Calculations on FeWZr (Cmcm) with DFT-PBE yield a V/N of 16.4 Å3/atom.
With PBEsol+DMFT at 600 K with a fixed double counting, we obtain for ScFe4P2 (P42/mnm) (double counting: fixed, kelvin: 600) a magnetic-ion contribution to the states at the poorer edge of the DMFT gap (0 if there is no gap or a wide band sets it) of 0.0 %.
Calculations on Mn₅Na₅P₄N (P1̄) with DFT-r2SCAN yield a largest site-resolved magnetic moment of 3.73 μB and a magnetisation μ0M of 0.00 T.
With DFT-PBE, we obtain for W3Ru4SnB2 (P4/mbm) a V/N of 13.6 Å3/atom.
Calculations on SbSeI (Pnma) with DFT-r2SCAN yield a V/N of 33.9 Å3/atom. When it is measured, the volume is 31.15 Å³/atom (diffraction).
With r2SCAN+rVV10, we obtain for HgIBr (Pmc2₁) a V/N of 35.9 Å3/atom.
Calculations on MnAlF5 (Cmcm) with r2SCAN+U+rVV10 yield a mass density of 3.52 g/cm^3 and a ΔE vs. competing phases of 16 meV atom⁻¹. As measured, MnAlF5 (Ama2) has a density of 3.52 g/cm³ (pycnometry).
Calculations on Ti₂Na₂Sb₂O (I4/mmm) with DFT-PBE yield a V/N of 20.7 Å3/atom. Experiment gives it a volume of 20.40 Å³/atom (diffraction).
With r2SCAN+rVV10, we obtain for VTiO₄ (Cmc2₁) a mass density of 3.88 g/cm^3, a ΔE vs. competing phases of 48 meV atom⁻¹ and an E_coh of 6.52 eV/atom.
With DFT-r2SCAN, we obtain for Ni₆Ge₂Si (P6̄2m) an E_form of -0.36 eV/atom.
With DFT-PBE, we obtain for NpAs (Pm-3m) a mass density of 12.04 g/cm^3, a ΔE vs. competing phases of 150 meV atom⁻¹, an E_coh of 4.62 eV/atom and a total DOS at the Fermi energy of 2.19 per eV per atom.
Calculations on PtLaSi (P4/nmm) with r2SCAN+rVV10 yield an E_form of -1.00 eV/atom.